Q: What does DFT-PBE give for Sn2NiAu in R3?
A: The DOS within ~0.4 eV of EF is 0.482 states/eV per atom.

Task: estimate the PET-OMAD-S (machine-learned potential) result for In8PAs7 in Pm.
Answer: Debye temperature derived from elastic moduli 240.8 K

Task: estimate the rSCAN result for Ag6ZnIn in P4/mmm.
Answer: calculated VBM–CBM gap 0.00 eV

Q: What does DFT-r2SCAN give for In3PAs2 in I-4m2?
A: The elastic constant C13 is 48.13 GPa, the elastic constant C33 is 88.55 GPa, the elastic constant C44 is 41.07 GPa, the ν_VRH is 0.285, the empirically predicted hardness HV is 4.682 GPa and the longitudinal sound speed in the polycrystalline material is 4.412 km s⁻¹.

Task: estimate the DFT-PBEsol result for AlRu2Mo in Fm-3m (under 6 GPa pressure).
Answer: V/N 13.6 A^3/atom

Task: estimate the PET-OMAD-S (machine-learned potential) result for Cu4Hf3As2 in P-62m.
Answer: Hill shear modulus 56.13 GPa, aggregate Young's modulus Y (VRH) 148.9 GPa, elastic constant C11 200.8 GPa, elastic constant C12 97.50 GPa, elastic constant C13 124.7 GPa and elastic constant C33 191.4 GPa

Q: What does DFT-PBEsol give for a sheet of BiSbTe3?
A: The calculated VBM–CBM gap is 0.78 eV.

Task: estimate the DFT-PBE result for Ti5SiN8 in F-43m (-1% biaxial strain in the (001) plane).
Answer: electron effective mass 0.25 m0

Q: What does DFT-PBE give for Al8GaInSb10 in Cm?
A: The directional harmonic mean hole mass ⟨1/mh*⟩⁻¹ is 0.134 m0.

Task: estimate the PBE+rVV10L result for CoSe in P63/mmc.
Answer: DOS within ~0.2 eV of EF 0.921 states/eV per atom

Task: estimate the DFT-r2SCAN result for SrAl2TiO6 in P4/mmm.
Answer: formation energy -2.94 eV atom⁻¹

Measurements on unstrained Fe2Ti (P63/mmc) find a volume of 12.89 Å³/atom (diffraction).
Q: What does SevenNet-l3i5 (machine-learned potential) give for C14 Laves phase Fe2Ti (+2.4% uniaxial deformation along [0001])?
A: The V/N is 12.7 A^3/atom.

Task: estimate the DFT-PBEsol result for TaNbAl6 in P4/mmm (-1% biaxial strain in the (001) plane).
Answer: V/N 15.4 A^3/atom

Task: estimate the MACE-MPA-0 (machine-learned potential) result for IrCo2 in I4/mmm (remark: not the ground state).
Answer: bulk modulus B0 254 GPa

Q: What does rev-vdW-DF2 give for SnGeSb4Te8 in P2/m (+1.5% uniaxial deformation along [100], cell otherwise fixed)?
A: The strain energy is 1.644 meV/atom and the uniaxial tensile stress (negative in compression) is 1.101 GPa.

Task: estimate the HSEsol result for TiHfCs4Cl12 in R-3m (under 2 GPa pressure).
Answer: calculated minimum direct band gap 3.644 eV